r²SCAN+D3(BJ)-ATM+SOC predicts that orthorhombic perovskite SrZrO3 (space group Pnma) has a volume of 13.8 Å^3/atom. When SrZrO3 (Pnma) is measured, the volume is 13.79 Å³/atom (diffraction).